First-principles data

Compound & Symmetry & Case & Functional & Remark & Theoretical energy gap [eV] & expt. \\
\hline
alpha-cristobalite silica & #92 & - & rMS-RPBEl & - & 6.23 & SiO2 (phase not stated): band gap = 9.0 eV (indirect) \\
VTi3O8 & #21 & -1.5% (100) biaxial strain & DFT-PBEsol & - & 0.00 & - \\
bismuth diselenide & #12 & +1.5% (001) biaxial strain & HSEsol & - & 1.17 & - \\
Au2In3Sb3P2 & #12 & - & DFT-r2SCAN & - & 0.00 & - \\
InPd6Te & P4/mmm & +2% uniaxial strain along [110], other dimensions held & optB86b-vdW & - & 0.00 & - \\
GaZn3Au4Ba2 & #115 & +3% (001) biaxial strain & DFT-PBEsol & - & 0.00 & - \\
ordered MgS0.4Se0.2Te0.4 & #8 & - & BLYP+D3(BJ) & - & 2.29 & - \\
ordered Ta0.25Nb0.75Fe2 & #160 & FM ordering & DFT-HSE06 & - & 0.00 & - \\
AgCNS & #15 & -1.5% uniaxial strain parallel to [100] & N12-SX & - & 3.44 & AgCNS (C2/c): band gap = 3.4 eV (powder, nanostructure, diffuse reflectance) \\
IrFe4 & #87 & -1.2% (100) biaxial strain & PBEsol+DMFT & - & 0.00 & - \\
ZnWSi2 & #119 & keeping the WZnAl2 lattice & DFT-HSE06 & - & 0.00 & - \\
BeZnSi2As4 & I-4 & - & DFT-HSE06 & - & 1.79 & - \\
AuCl3 & P21/c & +3% shear strain between [001] and [010] & HSE06+D3(BJ) & - & 2.37 & - \\
CsAuHgTe2 & Cmme & - & DFT-r2SCAN & doubtful: two programs disagree under PBEsol & 1.00 & - \\
Co2YSi2 & #69 & keeping the UCo2Si2 lattice & DFT (LDA) & - & 0.00 & - \\
Pt2Mg4YSr & #38 & -2% uniaxial strain parallel to [100] & HSE03 & - & 0.00 & - \\
NiPd4Co5 & #156 & +2% uniaxial strain parallel to [1-100] & DFT (LDA) & - & 0.00 & - \\
ordered Ge0.5Si2.5N4 & #82 & - & DD-RSH-CAM & - & 6.05 & - \\
ordered GaP0.25As0.25Sb0.5 & #8 & strained +6.75% in shear between [001] and [010] & DFT-r2SCAN & - & 0.00 & - \\
silicon diselenide & #14 & - & DFT-r2SCAN & - & 2.55 & SiSe2 (phase not stated): band gap = 2.4 eV \\
SnSi5N8 & Pm & +2.25% shear strain between [010] and [001] & DFT-r2SCAN & - & 3.56 & - \\
NbZrSi2As2 & #99 & - & PBEsol+DMFT & - & 0.00 & - \\
trirutile VTa2O6 & - & +1% (100) biaxial strain & DFT-HSE06 & not the ground state & 1.35 & - \\
SnPbLi2 & #216 & - & sX-LDA & - & 0.00 & - \\
Zr3AgC2 & #194 & - & DFT-r2SCAN & - & 0.00 & - \\
Rb2Cd2SbBi & #99 & - & DFT-HSE06 & - & 0.00 & - \\
K3SbO4 & #44 & - & DFT-HSE06 & - & 3.91 & - \\
PdNiInSn & P4mm & -3.6% uniaxial strain along [001], other dimensions held & DFT (LDA) & - & 0.00 & - \\
barium titanium selenide & #156 & - & WC & - & 0.44 & BaTiSe3 (P31c): band gap = 0.2 eV (lowest absorption edge in polarised infrared transmission) \\
C8H4As2 & #14 & - & HSE06+D3(BJ) & doubtful & 1.52 & - \\
gadolinium niobate & #15 & -1% uniaxial strain parallel to [010] & DFT-HSE06 & doubtful: the k-points may have missed a band edge, or a crossing of bands & 5.14 & unstrained GdNbO4 (monoclinic fergusonite, C2/c): band gap = 4.93 eV (powder, UV-vis diffuse reflectance) \\
V8Ge & #139 & keeping the Mn8Ge lattice & DFT-r2SCAN & - & 0.00 & - \\